DFT-r2SCAN predicts that CaZn2Al2Ge2 (P-3m1) has a room-temperature resistivity of 25.4 μΩ·cm.
Meep, on r2SCAN gives In2Al2Bi3As (Cmm2) a WGP ER (λ = 365 nm) of 58.0 dB and a transmittance of the wire-grid polariser at a wavelength of 365 nm of 59 %.
DFT-r2SCAN gives CsPtTe (Pnma) a volume of 36.2 A^3/atom.
DFT-r2SCAN gives Co2KSb2 (I4/mmm) a density of 5.50 g/cm3, a signed distance to the hull of all other phases (positive above) of 166 meV per atom, a cohesive energy of 3.18 eV per atom and a density of states at the Fermi level of 0.38 per eV per atom.
DFT-r2SCAN predicts that VFe2Co (F-43m) has a shear modulus μ of 108 GPa and an E of 270 GPa.
DFT-r2SCAN gives GeO4Pt (Cmmm) a volume of 10.1 A^3/atom.
DFT-r2SCAN gives Mg2O6SnZr (R3) a net magnetic moment μ of 0.00 Bohr magnetons per atom.
DFT-r2SCAN gives O6SrTa3 (Immm) a compression modulus of 192 GPa.
DFT-r2SCAN predicts that GaMnSi (I4/mmm) has a compression modulus of 153 GPa.
DFT-r2SCAN predicts that IrMo (P-6m2) has a ΔE_f of -0.20 eV per atom.
r2SCAN+rVV10 gives HgTe4W2 (R-3m) a net magnetic moment μ of 0.00 Bohr magnetons per atom.
DFT-r2SCAN predicts that BeCo2O4 (Imma) has a net magnetic moment μ of 0.00 Bohr magnetons per atom.
DFT-r2SCAN predicts that griceite (FLi) has a theoretical E_g (direct) of 10.33 eV. In experiments on it, the band gap is 13.6 eV (direct, at zone centre).
a model fitted to full electron-phonon transport (PBEsol, on bands fitted to HSE06's, with spin-orbit coupling) predicts that LiAl3SnSb2 (Imm2) (carriers: holes) has a p-type PF_max (averaged over directions, model fitted to full electron-phonon matrix elements) of 28 μW/(cm K²).
DFT-r2SCAN predicts that As2CaFeLi (Cccm) has a shear modulus μ of 19 GPa and an E of 50 GPa.
DFT-r2SCAN predicts that CoGa2Mn (P2_1/c) has a site magnetic moment (max.) of 3.81 μ_B, a μ_0M of 0.00 T, an absolute DOS spin polarization at E_F of 0.00 % and an energy by which FM order is favored over the best competing order of -16.9 meV per magnetic atom. As measured, CoGa2Mn (Fm-3m) has a saturation moment per atom of 0.335 μB (5 K, magnetometry).
DFT-r2SCAN predicts that the (013) Al3Si2 surface (Pmma) has an electron work function of 4.49 eV.
r2SCAN's bands fitted to HSE06's (with spin-orbit coupling) predicts that RhSbTe (P2_13) (temperature: 600, bands: hse06, carriers: electrons, doping: 19) has an input bandgap (HSE06+SOC) of 0.72 eV.
DFT-r2SCAN predicts that the (121) LaSSe surface (Pnma) has a γ_surf of 0.57 J/m².
r2SCAN+U predicts that AlMoO3 (P2_1/m) has a net magnetic moment μ of 0.00 Bohr magnetons per atom.
DFT-PBEsol gives F4Ga2O (Cc) a ΔE_f of -2.42 eV per atom.
r2SCAN+rVV10 gives Ta3W2 (I4/mmm) a principal plasma energy ratio ħω_p,mid/ħω_p,max of 1, a solar absorptance of a flat surface of 36 %, a visible light transmittance of a film 10 nm thick of 22 %, a localised surface plasmon Q factor (−ε_1/ε_2) for 633 nm light of 0.00, a reflectance R at λ = 633 nm of 53 % and a difference in reflectivity between polarization directions at a wavelength of 633 nm of 1 points.
DFT-PBEsol predicts that the (11-22) C40 NbSi2 surface has an electron work function of 4.51 eV. When NbSi2 (P6222) is measured, the work function is 4.18 eV (298 K).
DFT-PBEsol predicts that the (210) surface of LiCuAs (F-43m) has a γ_surf of 0.74 J/m².